ordered Sn<sub>0.75</sub>Ge<sub>0.25</sub>Te (Pmmm, #47) was studied in DFT-r2SCAN (remark: doubtful: the cells may differ in a second way, such as a distortion that only some of them made, so their differences needn't come from the stated change), where its E − E(P2/c ordering) equals 5.939 meV atom⁻¹.
Within DSH, C<sub>12</sub>H<sub>16</sub>CdN<sub>2</sub>S<sub>8</sub> (C2/m, #12) (under biaxial strain of -0.8% in the (010) plane) is found to have a calculated minimum direct band gap of 3.611 eV.
Within PET-MAD-S 1.6 (machine-learned potential), Pb2ZnSn3S6 (C2/m) is found to have a bulk modulus B<sub>0</sub> of 36 GPa.
Within HSE06+BSE, BaTeF<sub>6</sub> (C2/m, #12) is found to have a ground-state direct-exciton binding energy of 2.041 eV, an excitation energy of the lowest-lying bright excitonic state of 3.603 eV and a BSE refractive index at 589 nm of 1.664.
Within DFT (LDA), Ta<sub>2</sub>B (I4/mcm, #140) is found to have an electronic density of states near the Fermi level (within about 0.2 eV) of 0.474 states/eV per atom.
Within DFT-PBEsol, half-Heusler TiCoAs (F-43m) is found to have a wavenumber of the lowest-lying optical phonon at the Brillouin zone centre (negative if imaginary) of 258.1 cm⁻¹, a mean high-frequency relative permittivity of 18.97, a mean long-wavelength refractive index of 4.356 and a Δn (n<sub>e</sub> − n<sub>o</sub>) of 0.000.
Within DFT-HSE06, Ti4Mo3 (Cm) (+1% biaxial strain in the (010) plane) is found to have an electronic density of states near the Fermi level (within about 0.2 eV) of 0.751 states/eV per atom, an energy relative to the unstrained structure of 2.970 meV atom⁻¹ and a mean in-plane stress σ<sub>∥</sub> (positive = tensile) of 2.880 GPa.
Al<sub>5</sub>Ga<sub>2</sub>P<sub>7</sub> (R3m, #160) was studied in DFT-HSE06, where its calculated VBM–CBM gap equals 2.13 eV.
Nb15Al (Pm-3m) was studied in DFT-r2SCAN, where its density ρ equals 8.255 g cm⁻³, its mean NN distance equals 2.840 Å, its length of lattice vector a equals 6.587 Å and its mean distance between the aluminum site and the 14 closest atoms equals 3.055 Å.
Within rev-vdW-DF2, OsO4 (I-42m) (at 1 GPa) is found to have an atomic volume of 15.0 A^3/atom. In the lab, OsO4 (C2) at ambient pressure shows a volume of 16.43 Å³/atom (diffraction).
Within MACE-MPA-0 (machine-learned potential), CuV<sub>3</sub>Hf<sub>2</sub> (R-3m, #166) is found to have a wavenumber of the lowest-lying optical phonon at the Brillouin zone centre (negative if imaginary) of 65.66 cm⁻¹.
CdFeSi<sub>5</sub> (Ama2, #40) was studied in DFT-PBEsol, where its E<sub>form</sub> equals 0.09 eV/atom.
AgNa<sub>5</sub>As<sub>2</sub>S<sub>8</sub> (Pm, #6) (uniaxial [010] strain of +1.5%, laterally clamped) was studied in DFT-PBEsol (remark: doubtful), where its direction-averaged hole mass m<sub>h</sub> (harmonic mean) equals 2.827 m₀.
Within DFT-r2SCAN, PtTiHfS<sub>6</sub> (P3m1, #156) (remark: doubtful: it includes the strain energy of another functional's geometry) is found to have an E<sub>form</sub> of -1.25 eV/atom.
Mo<sub>3</sub>NbSSe<sub>7</sub> (P3m1, #156) (under biaxial strain of +0.8% in the (0001) plane) was studied in rVV10, where its calculated VBM–CBM gap equals 0.00 eV.
PbBaGe<sub>2</sub>O<sub>6</sub> (Fm-3m, #225) (at the lattice parameters of SrPbGe<sub>2</sub>O<sub>6</sub>) was studied in DFT-r2SCAN, where its mean NN distance equals 2.072 Å and its mean distance between the barium site and the 12 closest atoms equals 2.707 Å.
Within DFT-PBEsol, Cu<sub>5</sub>Co<sub>6</sub>Nb (Cmmm, #65) is found to have a bulk modulus B<sub>0</sub> of 204 GPa.
Within PET-OMat-S (machine-learned potential), In6GaAlN8 (P3m1) is found to have a VRH shear modulus G of 63.77 GPa, a VRH-averaged elastic modulus E of 164.8 GPa, an elastic modulus C<sub>11</sub> of 222.2 GPa, an elastic modulus C<sub>12</sub> of 98.12 GPa, an elastic modulus C<sub>13</sub> of 76.96 GPa and an elastic modulus C<sub>33</sub> of 240.8 GPa.
SnHf<sub>2</sub>S<sub>2</sub>Se<sub>4</sub> (P3m1, #156) (external pressure of 1 GPa) was studied in rev-vdW-DF2 (remark: doubtful: the gap is so narrow that the bands may be inverted), where its effective mass of electrons equals 0.42 m₀.
C<sub>3</sub>H<sub>3</sub>N<sub>7</sub>S<sub>3</sub> (P-1, #2) (external pressure of 4.5 GPa) was studied in rVV10 (remark: doubtful: the gap is so narrow that the bands may be inverted), where its effective mass of electrons equals 0.79 m₀.
Within DFT-PBEsol, Ca3SiO (Imma) (-2% uniaxial strain along [100]) is found to have an atomic volume of 20.1 A^3/atom. Measurements on unstrained Ca3SiO (Pnma) find a volume of 20.98 Å³/atom (diffraction).
Within DFT-r2SCAN, Zr<sub>3</sub>Pb<sub>2</sub>O<sub>8</sub> (C2/m, #12) is found to have an effective mass of electrons of 1.41 m₀.
Within DFT-r2SCAN, T′-CuLa<sub>2</sub>O<sub>4</sub> (under biaxial strain of -0.8% in the (100) plane) is found to have an atomic volume of 14.2 A^3/atom. When unstrained CuLa2O4 (Cmce) is measured, the volume is 13.58 Å³/atom (diffraction).
Within DFT-r2SCAN, Co<sub>5</sub>Ca (P6/mmm, #191) (shear strain of +3.6% between the [11-20] and [1-100] directions) (remark: doubtful: the cells may be in different spin or electronic states, so their differences needn't come from the stated change) is found to have a net magnetic moment μ of 1.40 μ_B/atom.